First-principles data

| compound | symmetry | case | theory | remark | result | lab value |
|---|---|---|---|---|---|---|
| Mn(SO4)F | C2/c | - | r²SCAN+U | - | magnetic moment 0.0 μB/atom | - |
| Hg4TeSeS2 | I-42m | Hg 4f core level, reference: mercury, in space group 166 | r2SCAN | - | binding energy from the Fermi level 99.52 eV; binding energy shift -0.38 eV; initial state part of the shift -0.71 eV; screening part of the shift 0.33 eV | - |
| SbSeS5 | P1 | - | r²SCAN+rVV10 | - | formation energy 0.0 eV/atom | - |
| Sn2GeSi | I-42d | - | r2SCAN | - | rms displacement at 298 K (Sn, c) 0.096 Å; rms displacement at 298 K (Sn, perpendicular to c) 0.098 Å; rms displacement at 298 K (Ge, c) 0.097 Å; rms displacement at 298 K (Ge, perpendicular to c) 0.098 Å; rms displacement at 298 K (Si, c) 0.095 Å; rms displacement at 298 K (Si, perpendicular to c) 0.097 Å | - |
| CaIn2 | P63/mmc | - | r2SCAN | - | rms displacement at 298 K (Ca, c) 0.108 Å; rms displacement at 298 K (Ca, perpendicular to c) 0.111 Å; rms displacement at 298 K (In, c) 0.108 Å; rms displacement at 298 K (In, perpendicular to c) 0.096 Å | - |
| RbSrPO4 | Pnma | holes | HSE06 + spin-orbit coupling | - | Seebeck coefficient at 900 K (doping 1e+18 per cm³) 836 μV/K; Seebeck coefficient at 900 K (doping 1e+19 per cm³) 637 μV/K; Seebeck coefficient at 900 K (doping 1e+20 per cm³) 439 μV/K; Seebeck coefficient at 900 K (doping 1e+21 per cm³) 246 μV/K | - |
| Li2MgBr4 | Cmmm | holes | HSE06 + spin-orbit coupling | - | Seebeck coefficient at 900 K (doping 1e+18 per cm³) 792 μV/K; Seebeck coefficient at 900 K (doping 1e+19 per cm³) 594 μV/K; Seebeck coefficient at 900 K (doping 1e+20 per cm³) 397 μV/K; Seebeck coefficient at 900 K (doping 1e+21 per cm³) 206 μV/K | - |
| BaZnSi | P6_3/mmc | - | HSE06 + spin-orbit coupling | - | undoped Seebeck coefficient (a, 300 K) 5 μV/K; undoped Seebeck coefficient (a, 600 K) 7 μV/K; undoped Seebeck coefficient (a, 900 K) 10 μV/K; undoped Seebeck coefficient (c, 300 K) -27 μV/K; undoped Seebeck coefficient (c, 600 K) -51 μV/K; undoped Seebeck coefficient (c, 900 K) -71 μV/K | - |
| Be4Te3Se | P-4m2 | - | r2SCAN | - | vibrational free energy (50 K) 53 meV/atom; vibrational free energy (100 K) 50 meV/atom; vibrational free energy (200 K) 37 meV/atom; vibrational free energy (298 K) 15 meV/atom; vibrational free energy (600 K) -91 meV/atom; vibrational free energy (1000 K) -288 meV/atom | - |
| AuCl | I4_1/amd | - | r²SCAN and r²SCAN+rVV10 | - | static dielectric constant 6 | - |
| Ba3Lu4O9 | R32 | negative charge carriers (e⁻) | r²SCAN + spin-orbit coupling | - | Seebeck coefficient at 600 K (doping 1e+18 per cm³) -737 μV/K; Seebeck coefficient at 600 K (doping 1e+19 per cm³) -539 μV/K; Seebeck coefficient at 600 K (doping 1e+20 per cm³) -343 μV/K; Seebeck coefficient at 600 K (doping 1e+21 per cm³) -154 μV/K | - |
| Mg5NiO6 | C2/m | - | r²SCAN+U | - | energy above hull 4 meV/atom; density 4.13 g/cm³ | - |
| AgZnPS4 | Pna2_1 | - | r2SCAN | - | rms displacement along one axis at 298 K (Ag) 0.156 Å; rms displacement along one axis at 298 K (Zn) 0.117 Å; rms displacement along one axis at 298 K (P) 0.092 Å; rms displacement along one axis at 298 K (S) 0.110 Å | - |
| BaFe2(SeO3)4 | P2/c | 300 K | r²SCAN+U | - | median free path (heat carriers) 11 nm; median speed (heat carriers) 2.0 km/s; median lifetime (heat carriers) 5.2 ps | - |
| Bi3AsS3 | P2_1/m | - | r²SCAN + spin-orbit coupling | The undoped crystal's own electrons and holes change the coefficient by 10 μV/K or more up to 10¹⁹ per cm³ at 300 K, up to 10²⁰ at 600 K and up to 10²⁰ at 900 K, and the second set's often at heavier doping and lower temperature too. Those values hang on the gap, and on giving electrons and holes the same relaxation time. r2SCAN usually makes a gap too narrow. HSE06 gives these bands a gap of 0.05 eV | undoped Seebeck coefficient (third, 300 K) -22 μV/K; undoped Seebeck coefficient (third, 600 K) 26 μV/K; undoped Seebeck coefficient (third, 900 K) 32 μV/K | - |
| KFeMo2O8 | P-3m1 | - | HSE06 | - | electronic permittivity 3.35; refractive index 1.83; birefringence 0.107; reflectance below the gap 0.086; electronic polarisability 20.8 Å³ per formula unit | - |
| aluminate sodalite Sr4Al6WO16 | I-43m | negative charge carriers (e⁻) | r²SCAN + spin-orbit coupling | - | Seebeck coefficient at 900 K (doping 1e+18 per cm³) -563 μV/K; Seebeck coefficient at 900 K (doping 1e+19 per cm³) -366 μV/K; Seebeck coefficient at 900 K (doping 1e+20 per cm³) -179 μV/K; Seebeck coefficient at 900 K (doping 1e+21 per cm³) -44 μV/K | - |
| AgZnRhF6 | P-31c | holes | r²SCAN + spin-orbit coupling | The holes are so heavy that they may hop rather than move in bands, which the calculation assumes | Seebeck coefficient at 300 K (doping 1e+18 per cm³) 741 μV/K; Seebeck coefficient at 300 K (doping 1e+19 per cm³) 543 μV/K; Seebeck coefficient at 300 K (doping 1e+20 per cm³) 346 μV/K; Seebeck coefficient at 300 K (doping 1e+21 per cm³) 153 μV/K | - |
| walstromite (BaCa2Si3O9) | - | negative charge carriers (e⁻) | HSE06 + spin-orbit coupling | - | Seebeck coefficient at 600 K (doping 1e+18 per cm³) -479 μV/K; Seebeck coefficient at 600 K (doping 1e+19 per cm³) -284 μV/K; Seebeck coefficient at 600 K (doping 1e+20 per cm³) -113 μV/K | - |
| Ba7Sn(BO3)6 | R-3 | - | r2SCAN | - | percent change of axes for 1 percent of volume (a) 0.45; percent change of axes for 1 percent of volume (c) 0.11 | - |
| ZnCN2 | I-42d | holes | HSE06 + spin-orbit coupling | - | Seebeck coefficient at 300 K (doping 1e+18 per cm³) 718 μV/K; Seebeck coefficient at 300 K (doping 1e+19 per cm³) 519 μV/K; Seebeck coefficient at 300 K (doping 1e+20 per cm³) 321 μV/K; Seebeck coefficient at 300 K (doping 1e+21 per cm³) 127 μV/K | - |
| Lu2Mo4O15 | P2_1/c | - | r2SCAN | - | highest polar longitudinal frequency 1000 cm-1 | - |
| BaSnTeO6 | P312 | - | r2SCAN | - | largest Pockels coefficient 0.27 pm/V; largest n3r 1.56 pm/V; largest n3r over the permittivity along the field 0.16 pm/V | - |
| Ruddlesden-Popper Sr2TiO4 | - | 300 K | r2SCAN | - | lattice thermal conductivity (a) 6.5 W/(m K); lattice thermal conductivity (b) 6.5 W/(m K); lattice thermal conductivity (c) 5.0 W/(m K) | Sr2TiO4 (I4/mmm): thermal conductivity = 2.9 W/(m K) (film, 200 nm, along c, 295 K, time-domain thermoreflectance) |